First-principles data

AK13 predicts that CuC4N6 (P42/mnm) has a largest spin moment on one atom of 0.716 μB and a median energy of the optical transitions of 6.451 eV. When CuC4N6 (Pnnm) is measured, the ordered moment is 1.05 μB (powder, for Cu).
hybrid DFT (HSE06) gives Mo6Nb5Ti (Immm) a density of states within about 0.4 eV of the Fermi level of 0.756 states/eV per atom.
DFT (r2SCAN) gives a neutral Mg antisite on the Cd site (Mg_Cd) in CdMg2Te4Zn (Cm) (cell size N_atoms = 32) a mean outward shift of the defect site's first shell of neighbours of -0.041 Å and a largest shift of a host atom of 0.043 Å.
DFT (r2SCAN) predicts that Cu2GaNi3(100) (Cmmm) (film thickness 3.7 Å) has a work function of 4.83 eV.
vdW-DF2 gives In4IrSr (Pmma) a density of states within about 0.4 eV of the Fermi level of 0.412 states/eV per atom.
DFT (r2SCAN) predicts that a N substitutional on C (N_C) (site 3 of 8) in C8Si5Ta3 (P3m1) (x_N = 3.12%) has a density of states within about 0.4 eV of the Fermi level of 0.277 states/eV per atom.
AM05 gives a Cd substitutional on vanadium (Cd_V) in spinel Mg2O4V (1/4 substitution) a density of states within about 0.4 eV of the Fermi level of 0.248 states/eV per atom, a spin polarisation near the Fermi level of 62.77 %, a net spin moment of the cell of 1.001 μB and a largest spin moment on one atom of 0.468 μB.
PET-OMat-S (machine-learned potential) predicts that Al8Co2PtRh4Ru (P2/m) (remark: doubtful: a label or description may not fit the structure that was computed) has an energy of mixing from RuRh2CoAl4 and PtRh2CoAl4 in the R-3m structure of -10.17 meV/atom.
MACE-MPA-0 (machine-learned potential) gives Ir8Si3Ge (Pm) a transverse speed of sound in a polycrystal of 2.418 km/s and an elastic Debye temperature of 338.0 K.
hybrid DFT (HSE06) gives K2CdGeSe4 (I-42m) a calculated smallest direct gap of 2.939 eV.
r2SCAN+D4 gives the (010) surface of La6P5S (C2/m) (12.6 Å film) a density of states within about 0.2 eV of the Fermi level of 0.276 states/eV per atom.
PBEsol+D3 predicts that the (11-20) surface of RbCaCl3 (R3c) (15.1 Å film) has an ionization potential of 6.77 eV.
DFT (PBEsol) gives N3YZn3 (P63/mmc) a bulk modulus of 157 GPa.
DFT (PBEsol) predicts that an Al substitutional on In (Al_In) in As3Ga4In2Sb3 (P31m) (1/6 substitution) has a substitution energy of -0.22 eV.
mBEEF gives a neutral Ta vacancy (V_Ta) in Mo3Ta2Ti (P4/mmm) (24-atom supercell, referenced to the pure elements) (remark: doubtful: it includes the strain energy of another functional's geometry) a formation energy of 4.65 eV.
DFT (PBEsol) predicts that NiO (nickel(II) oxide) (R-3m) has a lattice constant a of 2.923 Å and a lattice constant c of 7.088 Å. In the lab, it shows a = 2.95, c = 7.212 Å (2 K, neutron powder diffraction).
HISS predicts that a neutral F interstitial in MgNi2O4 (C2/m) (28-atom cell) has a net spin moment of the cell of 7 μB and a largest spin moment on one atom of 0.918 μB.
PET-OMat-S (machine-learned potential) predicts that CuHf4Zn(101) (P4/mcc) (film thickness 5.9 Å) has a surface energy of 1.67 J/m2.
DFT-LDA predicts that Ge substituting for Si (next to 3 Fe) in Zr3FeSi3 (C2/m) (1 in 18) has a density of states within about 0.4 eV of the Fermi level of 0.549 states/eV per atom.
DFT (r2SCAN) gives an As substitutional on Pd (As_Pd) in GeNiPd (P4/nmm) (1/8 substitution) a lattice constant a of 3.683 Å, a lattice constant c of 6.121 Å, a mean distance from the doped site to its 13 nearest neighbours of 2.870 Å and a change in volume per atom of 2.549 %.
MS-PBEl gives a neutral In vacancy (V_In) (site 5 of 8) in As5In8P3 (R3m) (cell size N_atoms = 48) (remark: doubtful: the moment doesn't fit the electron count, so bands are partly filled on this k-mesh) a calculated gap between filled and empty levels of 0.000 eV.
HSE12 predicts that AsIn6N5 (P31m) has a calculated band gap of 0.64 eV.
N12 gives Hg3Te4Zn(11-20) (R3m) (film thickness 4.5 Å) (remark: doubtful: it includes the strain energy of another functional's geometry) a surface energy of 0.05 J/m2.
r2SCAN+rVV10 predicts that CoCuS2(11-20) (R-3m) (film thickness 5.0 Å) has a work function of 5.30 eV.